Computed values

compound	space group	system	functional	remark	result	experiment
orthorhombic scandium indium aluminum nitride Sc2In3AlN6	Fmmm	67% unlike-species pairs, Fmmm ordering	DFT-PBE	-	V/N 11.8 Å³ per atom	-
hexagonal manganese ditelluride	P63/mmc	-	hybrid DFT (HSE06)	-	computed band gap Eg 0.00 eV	-
TaGe2	I4/mmm	at 3 GPa	DFT (r2SCAN)	-	lowest zone-center optical phonon frequency (negative if imaginary) 172.0 cm-1	-
hexagonal tin magnesium selenide SnMgSe2	P-6m2	-	rev-vdW-DF2	-	computed band gap Eg 0.00 eV	-
tetragonal lithium manganese arsenide LiMnAs	P4/nmm	-	BLYP	-	maximum atom-resolved spin moment 3.395 Bohr magnetons	ordered moment 3.72 μB (for Mn, at 1.6 K, by neutron diffraction, on a powder)
trigonal GeTaCSn	P3m1	-	DFT-PBE	-	electronic density of states near the Fermi level (within about 0.2 eV) 0.497 states/eV per atom; ⟨vF⟩ 4.473 10⁵ m/s	-
rhombohedral ordered Hf0.4Ti0.6N	R-3m	(0001) biaxial strain, ε = +2%	DFT-PBE	-	a 3.161 angstrom; unit-cell parameter c 37.16 angstrom; density 8.838 g/cc; mean nearest-neighbour distance 2.196 angstrom; minimum distance from Ti to its nearest neighbors 2.166 angstrom; longest Ti bond length in the first coordination shell 2.202 angstrom	-
monoclinic hafnium titanium niobium nitride HfTi2NbN4	P2/m	-	DFT-PBEsol	-	electronic density of states near the Fermi level (within about 0.2 eV) 0.430 states/eV per atom	-
trigonal Sn3GeSi2	P3m1	(10-10) biaxial strain, ε = -1%	DFT-PBE	-	V/N 28.1 Å³ per atom	-
monoclinic GaAl3Sb2As2	Pm	uniaxially strained by +2% along [010]	HSE06@PBE	-	computed band gap Eg 0.91 eV	-
monoclinic tin platinum sulfide SnPtS4	C2/m	-	PET-MAD-S 1.6+D3(BJ) (machine-learned potential)	without LO-TO splitting	highest Γ-point phonon frequency 334 cm-1	-
trigonal intermetallic Be4MoCr	P-3m1	-	DFT-PBE	-	V/N 9.7 Å³ per atom	-
hexagonal manganese aluminum antimonide Mn2AlSb3	P-6m2	at a pressure of 9 GPa	MACE-MPA-0 (machine-learned potential)	-	V/N 18.4 Å³ per atom	-
rhombohedral mercury ruthenium phosphide HgRuP2	R3m	at a pressure of 3 GPa	DFT-PBE	-	electronic density of states near the Fermi level (within about 0.2 eV) 0.767 states/eV per atom; ⟨vF⟩ 3.860 10⁵ m/s	-
Sn2AsPCl2	-	two-dimensional crystal	DFT (r2SCAN)	-	E_f -0.45 eV per atom	-
hexagonal intermetallic PtAu	P-6m2	-	MACE-MPA-0 (machine-learned potential)	-	GH 37.56 GPa; isotropic Young's modulus in the Voigt–Reuss–Hill (VRH) scheme 105.6 GPa; ΔE relative to the CuPt-type structure 21.32 meV/atom	-
LaScFe4	F-43m	+3% uniaxial strain along [001]	DFT-PBEsol	-	density 7.521 g/cc; mean nearest-neighbour distance 2.614 angstrom; minimum distance from Fe to its nearest neighbors 2.461 angstrom; longest Fe bond length in the first coordination shell 2.545 angstrom; average Poisson strain -1.031 %	-
monoclinic hafnium platinum sulfide HfPtS4	P2/m	-	vdW-DF-C09	doubtful: it includes the strain energy of another functional's geometry	E_f -1.14 eV per atom	-
tetragonal InGaB2N4	P-42m	-	WC	-	V/N 9.2 Å³ per atom	-
orthorhombic SrCoOS	Pmmm	-	DFT-PBE	-	density 4.380 g/cc; mean nearest-neighbour distance 2.253 angstrom; a 3.883 angstrom; lattice constant b 4.170 angstrom; unit-cell parameter c 4.556 angstrom; average distance from the Co site to its 4 nearest neighbors 2.110 angstrom	-
cotunnite-type ZrO2	Pnma	-	DFT (r2SCAN)	-	density 6.744 g/cc; mean nearest-neighbour distance 2.151 angstrom; a 5.577 angstrom; lattice constant b 3.350 angstrom; unit-cell parameter c 6.497 angstrom; average distance from the Zr site to its 7 nearest neighbors 2.195 angstrom	ZrO2 (phase not stated): density 5.76 g/cm³
orthorhombic gallium aluminum arsenide Ga2AlAs3	Imm2	-	DFT-PBEsol	-	V/N 22.8 Å³ per atom	-
monoclinic AlGaHfMoO8	Cm	(010) biaxial strain, ε = +2.4%	HSE06@PBE	-	computed Eg (direct) 3.796 eV	-
trigonal WVS3Se	P3m1	keeping the WMoS3Se lattice	rVV10	-	electronic density of states near the Fermi level (within about 0.4 eV) 0.247 states/eV per atom; spin polarization P close to the Fermi level -31.63 %; maximum atom-resolved spin moment 0.758 Bohr magnetons	-
rock-salt ZnTe	Fm-3m	-	DFT-PBE	-	electronic density of states near the Fermi level (within about 0.2 eV) 0.499 states/eV per atom; ⟨vF⟩ 6.389 10⁵ m/s	-
tetragonal ordered CoS0.5Se0.5	P4mm	-	DFT (LDA)	doubtful: it includes the strain energy of another functional's geometry	E_f -0.46 eV per atom	-
CuSiSb2	P4/mmm	-	DFT-PBEsol	-	a 3.267 angstrom; unit-cell parameter c 7.303 angstrom; density 7.142 g/cc; mean nearest-neighbour distance 2.915 angstrom; minimum distance from Sb to its nearest neighbors 2.885 angstrom; longest Sb bond length in the first coordination shell 3.458 angstrom	-
monoclinic ordered NiGe0.5Si0.5	P21/m	(100) biaxial strain, ε = -0.8%	DFT (LDA)	-	computed band gap Eg 0.00 eV	-
cubic intermetallic Hg3Bi	Fm-3m	-	PET-OMat-S (machine-learned potential)	-	elastic modulus C11 34.17 GPa; elastic modulus C12 37.54 GPa; elastic modulus C44 -7.80 GPa	-
HfZrN2	P-3m1	-	DFT-PBEsol	-	V/N 11.6 Å³ per atom	-
rhombohedral intermetallic Ag2Ni3	R-3m	-	DFT-PBEsol	-	spin polarization P close to the Fermi level -68.81 %	-
InGaAlAs3	P3m1	+0.75% uniaxial strain along [11-20]	GFN1-xTB (tight binding)	-	energy relative to the unstrained structure 0.259 meV/atom; applied uniaxial stress (σ > 0 for tension) 0.439 GPa	-